First-principles data

Q: What does GGA-PBEsol give for dhcp silver(0001) surface (7.0 Å slab) (remark: doubtful)?
A: The DOS near E$_F$ (about ±0.2 eV) is 0.306 states/eV per atom.

Task: estimate the GGA-PBEsol result for Cu$_2$InAlO$_4$(11$\bar{2}$0) surface in R$\bar{3}$m, No. 166 (4.6 Å slab).
Answer: conduction band minimum below the vacuum level 4.18 eV

Q: What does DFT-LDA give for a neutral Ge-on-Te antisite in Ge2STe in Pm (32-atom cell)?
A: The computed electronic gap between occupied and empty levels is 0.000 eV.

Task: estimate the DFT-LDA result for a Mg$_{\mathrm{Si}}$ center (next to 1 Ge and 3 Si) in GeSi$_3$ in P3m1, No. 156 (sublattice concentration 1/27).
Answer: substitution energy E$_{sub}$ 1.74 eV

Q: What does PBE+D3(BJ) give for SnMoSe$_2$S$_2$ in Pm, No. 6 (remark: doubtful: the cell and its end members may not have kept one structure)?
A: The excess enthalpy over a mechanical mixture of P21/m SnMoSe$_4$ and P21/m SnMoS$_4$ is 3.729 meV per atom.

Q: What does LAK give for Cs$_2$PtC$_2$(11$\bar{2}$0) surface in P$\bar{3}$m1, No. 164 (5.8 Å slab)?
A: The computed minimum vertical band gap is 1.290 eV.

Task: estimate the PET-OMat-S+D3(BJ) (machine-learned potential) result for a V$_{\mathrm{Se}}^{0}$ center (site 2 of 4) in ZrSnSe$_4$ in P$\bar{3}$m1, No. 164 (36 atoms per supercell, pure elements as reference).
Answer: formation enthalpy 3.02 eV

Q: What does DFT-LDA give for the (110) surface of LiH in Fm-3m (18.3 Å film)?
A: The computed energy band gap is 2.56 eV.

Task: estimate the GGA-PBE result for the (11-20) surface of TaNbCN in R3m (7.8 Å film).
Answer: DOS near E$_F$ (about ±0.2 eV) 0.406 states/eV per atom

Q: What does PBE+D3(BJ) give for 1T-hafnium diselenide in P$\bar{3}$m1, No. 164?
A: The unit-cell edge length a is 3.718 Å, the lattice constant c is 6.087 Å, the ρ is 7.667 g/cc, the avg. NN distance r$_{NN}$ is 2.670 Å and the mean interatomic distance between hafnium and its 6 nearest neighbouring atoms is 2.670 Å.
When it is measured, a = 3.733, c = 6.146 Å (C6) and the density is 7.46 g/cm³.

Task: estimate the r2SCAN meta-GGA result for Cd$_5$S$_4$Se in R3m, No. 160.
Answer: computed largest energy gap near the Fermi level 1.183 eV and computed electronic gap between occupied and empty levels 1.183 eV

Q: What does GGA-PBEsol give for AgTlTe in Pnma, No. 62?
A: The volume is 26.8 A^3/atom.
As measured, AgTlTe (Pnma) has a volume of 27.44 Å³/atom (diffraction).

Q: What does GGA-PBEsol give for a V$_{\mathrm{Zn}}^{0}$ center in Mg$_3$Zn$_2$O$_5$ in C2/m, No. 12 (supercell of 30 atoms)?
A: The computed largest energy gap near the Fermi level is 2.900 eV and the computed electronic gap between occupied and empty levels is 0.000 eV.

Task: estimate the GGA-PBEsol result for Mn$_2$CoNi in P4/mmm, No. 123.
Answer: longitudinal wave speed c$_L$ in a polycrystal 6.062 km/s, speed of sound (shear waves, polycrystal) 3.274 km/s and elastic Debye temperature θ$_D$ 481.7 K

Task: estimate the MACE-MPA-0 (machine-learned potential) result for Sn substituting for Al (next to 8 Al and 4 Ti) in TiGaAl in I-4m2 (1 in 8).
Answer: substitution energy E$_{sub}$ 1.03 eV

Q: What does PBE+D3(BJ) give for a neutral Sn interstitial in HfZrSnS6 in P3m1 (36-atom cell, from the pure elements)?
A: The formation enthalpy is 0.86 eV.

Task: estimate the GGA-PBEsol result for chromium nitride (CrN) in P$\bar{6}$m2, No. 187.
Answer: formation energy per atom -0.76 eV atom⁻¹
Experiment gives CrN (Fm-3m) a formation enthalpy of -117 kJ/mol (298 K, Kubaschewski thermochemical tables).

Task: estimate the GGA-PBE result for a Se$_{\mathrm{S}}$ center in rock-salt lanthanum monosulfide in Fm$\bar{3}$m, No. 225 (3.7% Se substitution).
Answer: DOS near E$_F$ (about ±0.4 eV) 0.448 states/eV per atom

Task: estimate the r2SCAN meta-GGA result for the (110) surface of Zr2TiN3 in I4/mmm (4.5 Å film).
Answer: DOS near E$_F$ (about ±0.2 eV) 0.494 states/eV per atom

Q: What does GLLB-SC give for a neutral S vacancy (site 2 of 2) in 3R-MoS2 in R3m (under +1.5% of biaxial strain in the (0001) plane, 36-atom cell)?
A: The computed electronic gap between occupied and empty levels is 0.423 eV.

Task: estimate the GGA-PBE result for an atomically thin sheet of antimony trisulfide (Sb$_2$S$_3$) in C2/m, No. 12 (2 layers thick).
Answer: ionization potential 5.71 eV

Q: What does r²SCAN+rVV10 give for a Sn$_{\mathrm{Al}}$ center in Mo$_2$CuNiAl$_8$ in P4/mmm, No. 123 (sublattice concentration 1/16)?
A: The DOS near E$_F$ (about ±0.4 eV) is 0.180 states/eV per atom.

Task: estimate the DFT-LDA result for Mg2Cu3Ag in R-3m.
Answer: DOS near E$_F$ (about ±0.4 eV) 0.373 states/eV per atom

Task: estimate the DFT-LDA result for an atomically thin sheet of 2H-tungsten disulfide (thickness 1 layer).
Answer: ionization potential 5.95 eV
When WS2 (R3m) is measured, the ionisation energy is 5.74 eV (film, 1 layer).